formula	space group	case	experimental value	functional	remark	calculated E_g [eV]
YFBr₂	P6₃/mmc	two-dimensional crystal, layer number N = 1	-	HSE06+D3	-	5.22
Hf3Rh2PdGaAl2	Amm2	(010) surface, 12.4 Å film	-	hybrid DFT (HSE06)	-	0.00
BaSr₂In	P4mm	-	-	DFT-PBEsol	-	0.00
SrPd2In	P63/mmc	(10-10) surface, 7.9 Å film	-	optB88-vdW	-	0.00
CaThI₆	C2/m	two-dimensional crystal, N = 3 layers	-	r2SCAN+D3(BJ)	-	3.12
Cu₂ZnI₄	I-42m	-	Cu2ZnI4 (I-42m): band gap = 3.1 eV (film, optical absorption)	DFT (r2SCAN)	-	2.13
ScPd₄Au₃(100) slab	I4/mmm	8.2 Å thick film	-	DFT (r2SCAN)	-	0.00
MgLaCu(10-10) slab	P-62m	19.8 Å thick film	-	r2SCAN+SOC	-	0.00
RbAg₂Cl₃	-	(010)-oriented film, approximately 8 Å thick, indexed in the ordered unit cell, with Au on the outermost Ag sites	-	DFT (LDA)	-	0.73
CeCu₂Si₂(100) slab	I4/mmm	4.0 Å thick film	bulk CeCu2Si2 (I4/mmm): band gap = 0 eV (a metal, no gap)	HISS	-	0.00
YSiO	R-3m	-	-	rev-vdW-DF2	-	0.60
YNiGe₂(100) slab	Cmcm	10.1 Å thick film	-	HSE03	-	0.00
Sc₂CoGa(110) slab	Fm-3m	6.8 Å thick film	-	hybrid DFT (HSE06)	not the ground state	0.00
WMo₂AlN₄(11-20) slab	P3m1	7.4 Å thick film	-	DFT (r2SCAN)	doubtful: a missing or small moment may come from starting with too little spin, or none	0.00
CdSnCl₆(10-10) slab	R-3	9.0 Å thick film	-	HSE12	-	3.19
TaNi₅	P2/m	-	-	hybrid DFT (HSE06)	-	0.00